Calculated properties

- (0001) hexagonal MgGa₂ surface (P6₃/mmc), film thickness 10.2 Å: HSE06 hybrid DFT work function φ 4.4 eV
- (010) orthorhombic VNiSi surface (Pnma), film thickness 3.5 Å: DFT (PBEsol) work function φ 4.6 eV
- rhombohedral Nb₂Ti₃C₅ (R-3m): DFT (PBEsol) density of states N(E) averaged over approximately E_F ± 0.4 eV 0.295 states/eV per atom
- hexagonal Au₅Cu (P-62m), neutral V_{Au} (next to 10 Au and 2 Cu), 36-atom host supercell: r2SCAN meta-GGA average outward movement of the atoms coordinating the defect site -0.059 angstrom, largest displacement of a host atom 0.158 angstrom
- CrB-type tungsten monoboride, Mo_{W}, 1-in-14 replacement: DFT (PBEsol) density of states N(E) averaged over approximately E_F ± 0.4 eV 0.383 states/eV per atom
- orthorhombic Sc₄BiTe₃ (Cmmm): SOGGA11 density of states N(E) averaged over approximately E_F ± 0.4 eV 0.700 states/eV per atom
- orthorhombic HfCoAs (Pnma): HSE06 hybrid DFT computed band gap E_g 0.0 eV
- triclinic Y₄HfZrO₁₀ (P-1), N_{O} (site 4 of 5), 1-in-20 replacement: DFT (PBEsol) computed widest gap in the density of states around E_F 2.957 eV, computed energy gap between occupied and unoccupied states 0.742 eV
- (111) cubic Ti₆Ga₂C surface (Fm-3m), film thickness 9.4 Å: DFT (PBEsol) work function φ 4.3 eV
- tetragonal Ti₂CoGa (P4/mmm): r2SCAN meta-GGA density of states N(E) averaged over approximately E_F ± 0.2 eV 1.044 states/eV per atom, average band velocity magnitude at E_F 1.971 10⁵ m/s
- (11-20) hexagonal Sc₄GaAlN₂ surface (P-6m2), film thickness 8.0 Å: r2SCAN meta-GGA computed band gap E_g 0.0 eV
- monoclinic In₂ZrCl₆ (C2/m): SOGGA (remark: doubtful) m_h* (harmonic average over directions) 0.894 m_e
- gadolinium aluminate perovskite (Pnma), As_{Al}, 1-in-8 replacement: DD-PBE0 (remark: doubtful) computed widest gap in the density of states around E_F 5.136 eV; vs measured: undoped GdAlO3 (Pnma): optical gap = 7.08 eV (host exciton energy)
- tetragonal Zr₅Te₄ (I4/m), Cl_{Te}, 1-in-12 replacement: r2SCAN meta-GGA density of states N(E) averaged over approximately E_F ± 0.4 eV 0.601 states/eV per atom
- tetragonal BaInP (P4/nmm): HSE06 hybrid DFT computed band gap E_g 0.0 eV
- Ga2PAs (P21/m), (010) surface, 13.7 Å film: HSE12 computed E_g (direct) 1.605 eV; vs measured: GaP0.5As0.5 (alloy, F-43m): smallest direct gap = 2.04 eV (polycrystal, 1e+17 carriers per cm³, 300 K, electroreflectance)
- MgZr3Co2 (P4/mmm), (101) surface, 8.8 Å film: r2SCAN meta-GGA density of states N(E) averaged over approximately E_F ± 0.2 eV 0.755 states/eV per atom, spin polarisation near the Fermi level 21.21 %, max. atomic spin moment m_s 1.229 Bohr magnetons
- (100) tetragonal IrRh₂Zn surface (I-4m2), film thickness 5.7 Å: r2SCAN meta-GGA mean nearest-neighbour distance 2.619 angstrom, film thickness t from the outermost nuclear positions 4.003 angstrom, min. internuclear distance 2.582 angstrom
- CdSnSCl2 (Cmcm): HSE12s computed band gap E_g 3.3 eV; vs measured: CdSnSCl2 (orthorhombic): band gap = 2.87 eV
- hexagonal Hf₆GaSb₂ (P-62m), As_{Sb}, 1-in-6 replacement: optB88-vdW density of states N(E) averaged over approximately E_F ± 0.4 eV 0.391 states/eV per atom
- LaNiGe (P4/nmm), neutral Ge vacancy, 24-atom cell, from the pure elements: PET-MAD-S 1.6 (machine-learned potential) formation enthalpy 2.6 eV
- Ni2AuIn4 (R-3m), (10-11) surface, 7.2 Å film: r2SCAN meta-GGA density of states N(E) averaged over approximately E_F ± 0.2 eV 0.557 states/eV per atom
- (110) tetragonal LaZnSi surface (I4₁md), film thickness 7.5 Å: HISS density of states N(E) averaged over approximately E_F ± 0.2 eV 0.420 states/eV per atom
- MoNiSi (Pnma), (010) surface, 9.0 Å film: r2SCAN+SOC density of states N(E) averaged over approximately E_F ± 0.2 eV 0.577 states/eV per atom
- rhombohedral In₄Al₃PAs₆ (R3m), neutral Inᵢ, vs. pure elements, 42 atoms/cell: r2SCAN meta-GGA formation enthalpy 3.6 eV
- RhNi5In3Sn3 (Pmm2): r2SCAN meta-GGA length of lattice vector a 4.383 angstrom, unit-cell parameter b 5.230 angstrom, c lattice constant 9.126 angstrom
- (010) orthorhombic bismuth oxide surface (Pbcn), film thickness 10.4 Å: HSE06 hybrid DFT IP 5.5 eV
- Ra2CaPtO6 (Fm-3m), neutral Ca vacancy, 40-atom cell: HSE06 hybrid DFT density of states N(E) averaged over approximately E_F ± 0.4 eV 0.565 states/eV per atom
- cubic Sc₂IrAl (Fm-3m), Y_{Sc}, 1-in-16 replacement: vdW-DF density of states N(E) averaged over approximately E_F ± 0.4 eV 0.453 states/eV per atom
- tetragonal Ni₆SiSb (P4/mmm), Ge_{Sb}, 1-in-4 replacement: MACE-MPA-0 (machine-learned potential) energy of substitution -0.6 eV
- Ca2O2Cl3 (C2/m), (010) surface, 6.0 Å film: MACE-MPA-0 (machine-learned potential) specific surface energy 0.3 J/m2
- SnGeTe3 (P-31m): r2SCAN+rVV10 E_form -0.2 eV per atom